DySe2 (P4/nmm), (001) surface by r²SCAN => adsorption energy of whole H2 in r2SCAN -0.10 eV
Tc₂FeSi (No. 225) by r²SCAN => energy of the cheapest swap of two unlike atoms 0.83 eV
YHfN₂ (No. 166), (10-14) surface by GGA-PBEsol => work function 1.94 eV
ErNiSn (Pnma) by r²SCAN (remark: 4f levels left out) => theoretical band gap 0.00 eV
rhombohedral bismuth(III) telluride (No. 166) by HSE => theoretical band gap 0.87 eV; vs experimental value: band gap 0.15 eV (0 K)
Zr₃Cu₄Si₆ (No. 139) by r²SCAN => energy of formation -0.54 eV/atom
zinc-blende Sn₀.₅Ge₀.₅ by RPBE (remark: on (100)) => double layer's capacitance in RPBE 14.3 μF/cm², potential of zero charge in RPBE -0.63 V
orthorhombic lanthanum yttrium oxide (No. 62), (100) surface by r²SCAN+rVV10 (remark: about 0.3 eV more on a face of like energy) => semilocal electron affinity 0.81 eV, semilocal ionisation energy 5.79 eV
cubic spinel zinc gallate, (310) surface by r²SCAN (remark: may be polar) => surface energy 1.60 J/m2
LaYMn₄Si₄ (No. 123), (100) surface, slab: large by RPBE => adsorption energy of H by RPBE -0.88 eV, adsorption energy of N by RPBE -1.47 eV, adsorption energy of H less that of N by RPBE 0.593 eV
Ta₃S₂ (No. 39) by r²SCAN-L => density 10.92 g/cm³, states at Fermi level 0.07 per eV per atom
GdBiS₃ (No. 161) by r²SCAN+rVV10 => density 5.78 g/cm³, energy above competing phases 59 meV/atom, cohesive energy 4.56 eV/atom
LiCuIn₂Te₄ (No. 82) by r²SCAN+rVV10 => binding energy of a hydrogen-like donor 14.4 meV, orbital radius of a hydrogen-like donor 45.0 Å, static permittivity that screens a point charge 11.1
ZrGeSb (No. 129) by GGA-PBEsol => energy of formation -0.68 eV/atom
Ga₂GeTe (No. 122) by rev-vdW-DF2 => volume 27.2 Å³/atom
Zr₆ON (No. 148), (11-23) surface by r²SCAN => work function 3.71 eV
HfPdGe (Pnma), (210) surface by r²SCAN => surface energy 1.60 J/m2
CuAsSe (No. 62), compare: mixture by RPBE against the same mixture relaxed again => energy in RPBE above the mixture of its competing phases -23 meV per atom
Cr8Ti7SnF48 (I4/mmm) by r²SCAN+U (remark: the magnetic order is undecided) => largest atomic moment 3.13 μB, magnetisation 0.19 T, lead of parallel spins over the best other order 0.0 meV per magnetic atom
ZrPd₅Si (No. 123) by r²SCAN (remark: +1.42 eV on another face) => adsorption energy of H less that of S by r2SCAN 0.92 eV
CeSbSe (No. 129) by r²SCAN+rVV10 (remark: the magnetic order is undecided) => net moment 0.32 μB/atom
Sn₂Te₃ (No. 166) by HSE06+D3 => energy of formation -0.25 eV/atom
Cd₂SiO₄ (cadmium orthosilicate) (No. 70), spin polarisation off by r²SCAN => density 6.01 g/cm³, cohesive energy 4.67 eV/atom
Ti₅Hg₂C₃ (No. 166), (01-12) surface by r²SCAN => surface energy 1.86 J/m2
Ti₂CAs (No. 194), (10-10) surface by r²SCAN => adsorption energy of whole H2 in r2SCAN -0.16 eV
BiCuW2O8 (P-1) by HSE => volume 13.5 Å³/atom; vs experimental value: BiCuW2O8 (P1): volume 13.12 Å³/atom (diffraction)
Lu₂AgAl₃ (No. 166) by r²SCAN => density 7.74 g/cm³, energy above competing phases 9 meV/atom, cohesive energy 4.19 eV/atom, states at Fermi level 0.52 per eV per atom
Sr₂GaRuO₆ (No. 12), V_{O}⁰ center, O-rich limit by r²SCAN => defect formation energy 3.61 eV
CaMgGe (Pnma), (102) surface by r²SCAN => surface energy 0.94 J/m2
HfTi2C3 (Immm) by r²SCAN (remark: sensitive to the supercell) => mean energy of a set of vacancies 3.18 eV
CeMoO4 (C2/c) by r²SCAN+U => density 6.59 g/cm³, energy above competing phases 59 meV/atom
MgSnF₄ (No. 5), (100) surface by r²SCAN+rVV10 => semilocal electron affinity 2.52 eV, semilocal ionisation energy 6.44 eV